Calculated properties

When Y2C3N6 (C2/m) is calculated with DFT (PBEsol), the atomic volume is 12.5 A^3/atom. When KNa2VO4 (I-42m) (P = 2.5 GPa) is calculated with MS0, the theoretical Eg (direct) is 4.350 eV. When Be3Hg2ZnSe6 (P3m1) is calculated with HSE06 hybrid DFT, the effective mass of electrons is 0.16 m₀. When K2MgZnAu2Se4 (C222) is calculated with DFT (PBEsol) (remark: doubtful: the cell and its end members may not have kept one structure), the ΔH_mix relative to KMgAuSe2 (P2/c) and KZnAuSe2 (P2/c) is 4.094 meV atom⁻¹. We ran DFT (PBEsol) on PtPdSn (C2/m) and found that its bulk modulus B is 164 GPa. When ordered HfS0.5Se1.5 (P-3m1) is calculated with r2SCAN meta-GGA, the hole effective mass (harmonic mean over directions) is 0.285 m₀. We ran optB88-vdW on ordered Mg0.5Zn0.5MoN2 (P-3m1) and found that its theoretical Eg (direct) is 1.765 eV. We ran BLYP on Ni2CuSn (I-4m2) and found that its atomic volume is 14.4 A^3/atom. Measurements on Ni2CuSn (Fm-3m) find a volume of 13.05 Å³/atom (diffraction). When LuMoN3 (Ama2) is calculated with HSE06 hybrid DFT, the theoretical E_gap is 2.03 eV. We ran SevenNet-l3i5 (machine-learned potential) on AuBiF4 (I41/amd) (remark: without LO-TO splitting) and found that its ω_max(Γ) is 382 cm-1. We ran SevenNet-0 (machine-learned potential) on Li2NbBiO6 (R-3) and found that its bulk modulus B is 93 GPa. We ran TM on AuSn (P6/mmm) and found that its atomic volume is 23.4 A^3/atom. Experimentally, AuSn (P63/mmc) has a volume of 22.35 Å³/atom (diffraction). We ran DFT (PBEsol) on Au2HgGeTe4 (I-42m) (ε = +1% along [100], all other strain components zero) and found that its electronic density of states near the Fermi level (within about 0.2 eV) is 0.175 states/eV per atom, its strain energy Es is 0.627 meV atom⁻¹ and its applied uniaxial stress (σ > 0 for tension) is 0.647 GPa. When VRh (Pmma) is calculated with WC, the electronic density of states near the Fermi level (within about 0.2 eV) is 1.382 states/eV per atom and the mean Fermi velocity ⟨vF⟩ is 2.809 10⁵ m/s. We ran HSE06 hybrid DFT on Au4AgSn3 (Pmm2) (-1% uniaxial strain along [001]) and found that its theoretical E_gap is 0.00 eV. When pyrite-type GeN2 ((001) in-plane biaxial strain of +1.5%) is calculated with r2SCAN+D3(BJ), the lowest zone-centre optic mode frequency (negative when imaginary) is 219.3 cm-1, the mean clamped-ion dielectric constant is 6.831 and the directionally averaged long-wavelength refractive index is 2.614.